NbPdSi [Pnma], substitutional Pt impurity at the Pd site, substitution level 1/8
functional: DFT-r2SCAN
cell length a: 6.461 Å
lattice constant b: 3.761 Å
cell length c: 7.444 Å
average distance from the dopant site to its 4 nearest neighbors: 2.449 Å
relative change in volume per atom: 0.088 %

Cu3Au-type VIr3, substitutional Pt impurity at the vanadium site, substitution level 1/8
functional: DFT-r2SCAN
cell length a: 3.817 Å
average distance from the dopant site to its 12 nearest neighbors: 2.734 Å
relative change in volume per atom: 0.603 %

BaYZn2Ge2 [P63/mmc], Al substituting for Zn, 1 in 12
functional: DFT-r2SCAN
cell length a: 4.252 Å
cell length c: 18.17 Å
average distance from the dopant site to its 3 nearest neighbors: 2.483 Å
relative change in volume per atom: 0.314 %

Ru4Ir [R-3m]
functional: DFT-r2SCAN
cell length a: 2.683 Å
cell length c: 32.90 Å

MgNi2P2 [I4/mmm], substitutional Cu impurity at the Ni site, substitution level 1/10
functional: DFT-r2SCAN
cell length a: 3.820 Å
cell length c: 9.055 Å
average distance from the dopant site to its 4 nearest neighbors: 2.303 Å
relative change in volume per atom: 0.810 %

SrTeO4 [Pbcn]
functional: DFT-HSE06
cell length a: 5.604 Å
lattice constant b: 13.13 Å
cell length c: 5.024 Å
density ρ: 5.015 g/cm³
mean nearest-neighbor separation: 1.989 Å
shortest interatomic contact: 1.841 Å
measured: a = 5.605, b = 13.181, c = 5.003 Å (295 K, diffraction, on the paper's own axes)

Na2MgSnSe4 [I-4]
functional: DFT-PBEsol
cell length a: 6.895 Å
cell length c: 9.646 Å
density ρ: 3.656 g/cm³
mean nearest-neighbor separation: 2.634 Å
shortest interatomic contact: 2.537 Å

ordered Mg0.25Zn0.75O [P2_1/m]
functional: DFT-r2SCAN
cell length a: 5.203 Å
lattice constant b: 3.009 Å
cell length c: 9.974 Å
density ρ: 6.142 g/cm³
mean nearest-neighbor separation: 2.114 Å
angle between the a and c axes of the conventional cell: 99.98 degrees